In2Ge2Ga2Te5Se in Amm2 by HISS (remark: doubtful: the cell and its end members may not have kept one structure) -> energy of mixing from InGeGaTe3 and InGeGaSe3 in the I4mm structure 12.82 meV/atom
Sr2PdAl3 in P-6m2 by PET-OMat-S (machine-learned potential) -> bulk modulus 41 GPa
InIr2Y2 in Immm, +1.5% biaxial strain parallel to (100) by HSE (remark: without LO-TO splitting) -> highest zone-center phonon 194 cm-1
AuRhNb6 in Pm-3 by SevenNet-l3i5 (machine-learned potential) -> bulk modulus 199 GPa
PbLaSbO6 in P312, fixed LaSnSbO6 cell by revTPSS -> calculated smallest direct gap 2.804 eV
ZrSc4Cd in P4/mmm by HSE -> calculated band gap 0.00 eV
MoB in I41/amd, -0.8% biaxial strain in the (100) plane by OFR2 -> calculated band gap 0.00 eV [experimental value: unstrained MoB (α, I41/amd): band gap = 0 eV (metallic, no gap)]
V2WNbSi4 in Pmm2 by r²SCAN -> formation energy -0.21 eV/atom
Na2CsSbSeS3 in Cm by HSE -> calculated band gap 3.24 eV
Ac2MgO4 in I4/mmm by GGA-PBEsol -> volume 14.4 Å³/atom
CaZrO3 in Cmcm by MACE-MPA-0 (machine-learned potential) -> bulk modulus 131 GPa [experimental value: CaZrO3 (Pnma): bulk modulus = 154 GPa (high-pressure diffraction)]
Mg3Cd2O5 in C2/m by r²SCAN+D3(BJ)-ATM -> formation energy -2.25 eV/atom
AuPdBa2P2 in P-6m2, under an applied pressure of 4 GPa by GGA-PBEsol -> lattice constant a 4.200 Å, lattice constant c 9.024 Å, density 7.709 g/cm³, mean distance to the nearest neighbour 2.703 Å, shortest distance from Ba to its first shell of neighbours 3.260 Å, longest distance from Ba to its first shell of neighbours 3.365 Å
TiTeH2 in R-3m by rVV10 -> density of states within about 0.2 eV of the Fermi level 0.207 states/eV per atom, shear modulus (Hill average) 20.49 GPa, Young's modulus (Hill average) 54.26 GPa, elastic constant C11 160.4 GPa, elastic constant C12 50.19 GPa, elastic constant C13 14.10 GPa
AuIr5Cr2 in I4/mmm by LDA -> magnetic moment 0.40 μB/atom
Al2PAs in R-3m, +0.8% biaxial strain parallel to (0001) by r²SCAN-L -> density of states within about 0.2 eV of the Fermi level 0.322 states/eV per atom, energy relative to the unstrained cell 1.072 meV/atom, mean in-plane stress, positive in tension 1.370 GPa